Computed values

r²SCAN gives orthorhombic ordered In$_{0.4}$Ga$_{0.6}$Sb (space group Imm2, orthorhombic) (uniaxial strain ∥ [100]: -3.6%) a volume of 30.7 Å³ per atom.
AM05 gives PdNi3 (space group P4/mmm) a net moment of 0.56 μB per atom. Measurements on Ni0.75Pd0.25 (alloy, Fm-3m) find a saturation moment per atom of 0.59 μB.
PBE gives erniggliite (Tl$_{2}$As$_{2}$SnS$_{6}$) (uniaxial strain ∥ [0001]: +1.5%, transverse dimensions constant) a hole mass (harmonic mean over directions) of 1.333 m_e, an energy relative to the unstrained cell of 0.280 meV/atom and a uniaxial stress, positive in tension of 0.279 GPa.
PBEsol predicts that hexagonal ScTi$_{6}$W (space group P$\bar{6}$m2, hexagonal) has a density of states within about 0.2 eV of the Fermi level of 1.304 states/eV per atom.